DFT results

Within optB88-vdW, Na2Zn (I4/mcm) (remark: without LO-TO splitting) is found to have an ω_max(Γ) of 276 cm^-1.
Zr2RuB (P6_3/mmc) was studied in GGA-PBEsol, where its lowest zone-centre optic mode frequency (negative when imaginary) equals 69.01 cm^-1, its phonon-induced electrical resistivity parallel to the basal plane at 300 K equals 62.25 μΩ·cm, its phonon resistivity ρph parallel to c at T = 300 K equals 62.90 μΩ·cm, its EPC constant λ equals 1.201 and its mean free path le of conduction electrons at 300 K equals 1.809 nm.
Within GGA-PBEsol, K2CuP (Cmcm) is found to have a V/N of 25.4 Å³/atom.
CdHgSe2 (P3m1) was studied in PET-OMAD-S (machine-learned potential), where its V/N equals 28.5 Å³/atom.
HfOs (Pm-3m) was studied in PET-MAD-S 1.6 (machine-learned potential), where its V/N equals 17.1 Å³/atom. Measurements on HfOs (Pm-3m) find a volume of 16.99 Å³/atom (diffraction).
Within GGA-PBEsol, Ti2AlB6 (R-3m) is found to have a bulk modulus K of 242 GPa.
Within GGA-PBEsol, fluorite CdF2 (Fm-3m) is found to have a Voigt–Reuss–Hill shear modulus of 31.32 GPa, a VRH Young's modulus of 85.71 GPa, a stiffness matrix element C11 of 181.5 GPa, a stiffness matrix element C12 of 71.99 GPa and a stiffness matrix element C44 of 21.16 GPa. As measured, CdF2 (Fm-3m) has a shear modulus of 33 GPa, a C11 of 182.7 GPa, a C12 of 67 GPa (cubic) and a C44 of 22 GPa (fluorite, single crystal, 295 K).
Within LDA, BiGaN2 (P-4m2) is found to have a density of states within about 0.2 eV of the Fermi energy of 0.284 states/eV per atom and a mean Fermi velocity ⟨vF⟩ of 3.868 10⁵ m/s.
Within GGA-PBEsol, rocksalt NaBr (Fm-3m) (+1% uniaxial strain parallel to [001]) is found to have a V/N of 26.0 Å³/atom. Measurements on unstrained NaBr (Fm-3m) find a volume of 26.65 Å³/atom (305 K, diffraction).
B2 MgAu was studied in GGA-PBEsol, where its density of states within about 0.4 eV of the Fermi energy equals 0.276 states/eV per atom and its ω_max(Γ) of the simulation cell equals 259.7 cm^-1.
Within MACE-MPA-0 (machine-learned potential), Ga2PAs (R-3m) is found to have a V/N of 17.8 Å³/atom.
Within BLYP, NbMoRuC (P-6m2) is found to have a density of states within about 0.2 eV of the Fermi energy of 0.634 states/eV per atom.
Within r²SCAN, tetragonal PtS (external pressure of 8 GPa) is found to have a calculated lowest direct bandgap of 0.827 eV. In the lab, PtS (P42/mmc) at ambient pressure shows a band gap of 1.4 eV (powder, diffuse reflectance).
Within LDA, rutile-type RhO2 is found to have a V/N of 10.1 Å³/atom.
Within PET-MAD-S 1.6 (machine-learned potential), ZrTiHf2N4 (I-4m2) is found to have a Voigt–Reuss–Hill shear modulus of 134.5 GPa, a VRH Young's modulus of 336.5 GPa, a stiffness matrix element C11 of 519.6 GPa, a stiffness matrix element C12 of 80.68 GPa, a stiffness matrix element C13 of 79.25 GPa and a stiffness matrix element C33 of 511.5 GPa.
Within GGA-PBEsol, InGaP2 (P3m1) is found to have an average electron effective mass of 0.09 m0. Measurements on InGaP2 (alloy, F-43m) find an electron mass of 0.092 m_e (film, optically detected cyclotron resonance).
Within GGA-PBE, Mg2TiSnO6 (R3) is found to have a bulk modulus K of 147 GPa.
Within GGA-PBE, GeS2 (I-42d) (same cell size and shape as GeSe2) is found to have a calculated lowest direct bandgap of 2.256 eV.
hawleyite (CdS) ((001) in-plane biaxial strain of +2.4%) was studied in GGA-PBEsol, where its crystal density equals 4.788 g/cc, its mean nearest-neighbour (NN) spacing equals 2.536 Å, its minimum first-shell distance around Cd equals 2.536 Å, its longest Cd–X distance (X = first-shell neighbor) equals 2.536 Å and its out-of-plane strain normal to (001) equals -3.672 %. Experimentally, unstrained CdS (cubic, F-43m) has a density of 4.82 g/cm³.
stishovite (SiO2) (P42/mnm) (+1% uniaxial strain along [110]) was studied in GGA-PBEsol (remark: without LO-TO splitting), where its ω_max(Γ) equals 917 cm^-1. When unstrained SiO2 (rutile (stishovite), P42/mnm) is measured, the highest zone-centre phonon is 967 cm⁻¹ (Raman scattering).
TiSi3C4 (P3m1) was studied in HSEsol, where its calculated VBM–CBM gap equals 1.67 eV.
Within SCAN, WTiC2 (P-4m2) is found to have a density of states within about 0.2 eV of the Fermi energy of 0.393 states/eV per atom and a mean Fermi velocity ⟨vF⟩ of 5.236 10⁵ m/s.
Within r²SCAN, RuNi (R-3m) is found to have a V/N of 12.2 Å³/atom.
Hf2CN (R-3m) was studied in rev-vdW-DF2, where its E_f equals -1.69 eV per atom.
Within GGA-PBEsol, Pb2MgS2Se (P-3m1) is found to have a V/N of 23.8 Å³/atom.
Within GGA-PBEsol, 2H-ZnS (wurtzite-type initial configuration) (remark: without LO-TO splitting) is found to have an ω_max(Γ) of 337 cm^-1. Measurements on ZnS (F-43m) find a highest zone-centre phonon of 276.9 cm⁻¹ (inelastic neutron scattering at room temperature).
Al4SbP3 (P-43m) was studied in GGA-PBE, where its E_f equals -0.46 eV per atom.
CsO (P6_3/mmc) was studied in rev-vdW-DF2, where its calculated lowest direct bandgap equals 2.236 eV.
Within bond-order (force field), cubic CdTe ((001) in-plane biaxial strain of +1%) is found to have a strain-induced change in total energy of 1.007 meV atom⁻¹ and an average of the two in-plane principal stresses (tension taken as positive) of 0.470 GPa.
Within RPBE+D3(BJ), wurtzite AlN ((0001) in-plane biaxial strain of +2%) is found to have an average electron effective mass of 0.41 m0.
Within GGA-PBEsol, Nowotny–Juza LiMgAs (external pressure of 5 GPa) is found to have a calculated VBM–CBM gap of 1.16 eV.
Within PET-MAD-S 1.6 (machine-learned potential), RuAu (P-6m2) is found to have a V/N of 15.4 Å³/atom.